Simulation summary

Formula	Symmetry	System	Method	Remark	Result	experimental value
Nb7B6C3	Cmmm	axes a < c < b	DFT-r2SCAN	-	lattice constant a 3.135 Å; lattice constant b 33.158 Å; lattice constant c 3.247 Å	a = 3.134, b = 33.161, c = 3.243 Å (diffraction, on the paper's own axes)
Si–O bond cleavage in Si(OH)2F-OSi(OH)3 (a cluster model of SiO2) by HF in aqueous solution	-	3 further explicit waters, etchant at 1 mol/L, associative path	PBE0-D3(BJ)/SMD//B3LYP-D4	this method missed its lab check	Gibbs energy barrier at 25 °C (largest rise from the reactants or any minimum reached first) 42.0 kJ/mol; log10 of the Eyring rate per bond in s⁻¹ (25 °C, 1 mol/L of etchant) 5.4	-
2H-MoSe2	-	Sn incorporated on the Se sublattice, in the growth that favours it most, with chemical potentials relative to the elements of 0 eV for Sn and -1.13 eV for Se	r2SCAN+rVV10 with HSE06 band edges	the defect may not keep this charge in a larger cell; not checked against measurements	formation energy with Fermi level at valence band top (charge +2) 2.14 eV	-
Si(100)-(2×1) with H-Si-Si-H surface dimers (one H per dimer atom)	-	butanethiol adsorbed, 1.18 nm² cell, gas at 10 Pa	transition-state theory on ωB97M-V//r2SCAN+rVV10	not checked against measurements	log10 of the equilibrium fractional coverage by the intact molecule, ignoring reactions (250 °C) -8.7	-
bilayer of H-MoSTe (S-Mo-Te from the bottom) on WSe2 sliding from AbA BcB to AbA CaC stacking	-	sites lettered from the bottom, anions in capitals, strained to a common lattice	HSE06-D3(BJ) on r2SCAN+rVV10 geometries	not checked against measurements	change in the electrostatic potential step (vacuum above minus below) 125.7 mV; switchable 2D polarization (half the magnitude of the change in the vertical dipole per area) 0.556 pC/m	-
wurtzite ZnO with 41.7% Ca on the cation sublattice	-	stress-free, one quasi-random Zn28Ca20O48 cell, single domain	DFT-PBEsol	not checked against measurements	piezoelectric constant e33 2.10 C/m²; piezoelectric constant e31 -0.60 C/m²; piezoelectric constant e15 -0.36 C/m²; piezoelectric constant e31,f of a clamped film -2.70 C/m²	-
amorphous HfO2 with 6.7 OH per nm²	-	reaction O-H* + MoO2Cl2 → O-MoO2Cl* + HCl at a full inhibitor layer of acetylacetone (enol) (bound by Hacac + OH* → C5H7O2* + H2O; 3.3 per nm²), less one molecule per cell,, 1.19 nm² cell, gas at 10 Pa	transition-state theory on rev-vdW-DF2//r2SCAN+rVV10	not checked against measurements; from a constrained structure, not a true saddle; one patch of a glass that a learned potential made; the products lie above the transition state; with estimated vibrations	Arrhenius activation energy of the reaction from the adsorbed state (400 °C) 0.31 eV; log10 of the rate constant of the reaction from the adsorbed state in s⁻¹ (400 °C) 10.9; log10 of the reaction probability per collision (400 °C) -1.3	-
La-doped rocksalt Al0.83Sc0.17N with 2.08% of the cation sites substituted	-	stress-free, one quasi-random Al39Sc8LaN48 cell	HSE06 on r2SCAN+rVV10 geometries	the same calculation in r2SCAN+rVV10 missed its lab check	energy relative to the wurtzite phase 271.5 meV per formula unit	-
Mo(110) with half a monolayer of O adsorbed at three-fold hollows in a (2×1) pattern	-	C atom (in CH3O; bonded to 3 H and O) of reacted SiMe3(OMe) (split into C3H9Si (on O) and CH3O (on Mo)), coverage 0.89 per nm²	PBEsol ΔSCF on r2SCAN+rVV10 geometries	its lab check passed, but had no case like this; other products may be lower	core-level C 1s binding energy (from the Fermi level, calibrated to one measured line) 286.10 eV	-
Cl_O in the W(110)/a-HfO2/W(110) stack with 6.2 excess O per nm²	-	1.6 Å from the electrode's outer plane at interface 1, at a site bonded to 1 Hf + 2 W, 8.8×10¹³ per cm²	DFT-HSE06	one site in one model; includes a wider rearrangement of the stack; not checked against measurements	formation energy at the electrode's Fermi level (against Cl2 molecules and O2 molecules) 4.84 eV	-
clean W(110) surface	-	C atom (in C5H5; bonded to H and 2 C, and to W of the surface; C-C 1.47 to 1.48 Å, C-surface W 2.37 Å; one of 2 alike) of the adsorbed product of the step RuCp2 → Ru(C5H5)* + C5H5*, coverage 0.88 per nm²	r2SCAN ΔSCF on r2SCAN+rVV10 geometries	its lab check passed, but had no case like this; the product may have lower forms	core-level C 1s binding energy (from the Fermi level, calibrated to one measured line) 284.17 eV	-
hexagonal 2H-MoTe2 (P63/mmc) with Mo sites 3.12% occupied by Ta (4.1×10²⁰ dopants/cm³)	-	bulk layered crystal, periodic array of neutral dopants, at the undoped r2SCAN+rVV10 lattice, no spin-orbit coupling	r2SCAN on r2SCAN+rVV10 geometries	not checked against measurements; the sampled k-points may miss some valleys	Fermi level below the valence band edge (undoped host with as many holes in jellium) 0.120 eV	-
gaseous AsF	-	name: arsenic monofluoride	ωB97X-D3(BJ)	-	As-F distance 1.744 Å	-
amorphous Si3N4 film surface with NH2 and NH site densities of 4.3 and 4.3 nm⁻², respectively	-	reaction AlH3(NMe3) → AlH3* + NMe3 (AlH3(NMe3) = trihydrido(trimethylamine)aluminium), 1.16 nm² cell, gas at 10 Pa	transition-state theory on optB88-vdW//r2SCAN+rVV10	r2SCAN+rVV10 missed its lab check on sticking probabilities; its edge-sharing tetrahedra may be unusually reactive; one patch of a glass that a learned potential made; the saddle may be that of another motion; the slab has a lower form	log10 of the net rate per site in s⁻¹, ignoring competing reactions (150 °C) 4.4; log10 of the net rate per site in s⁻¹, ignoring competing reactions (250 °C) 4.4; log10 of the net rate per site in s⁻¹, ignoring competing reactions (350 °C) 4.3; log10 of the net rate per site in s⁻¹, ignoring competing reactions (450 °C) 4.3	-
single Au atom on suspended pristine single-layer 1H-MoS2, 4% biaxial tension applied	-	-	RPBE on r2SCAN+rVV10 geometries	the same calculation in r2SCAN+rVV10 missed its lab check	binding energy (at its deepest site, against the free atom, positive if bound) 0.39 eV; energy relative to the free atom (at the transition state for passing through) 3.48 eV	-
missing nitrogen atom near the interface of Al0.25Ga0.75N coherently grown on GaN(0001)	-	6.0 Å into the Al0.25Ga0.75N from interface 1, the Ga face, (0001), of GaN against Al0.25Ga0.75N, at a site bonded to 1 Al + 3 Ga	TASK	one site in one model; shallow levels aren't counted	stable charge with the Fermi level at the VBM of GaN 3 e; stable charge with the Fermi level at the CBM of GaN -1 e	-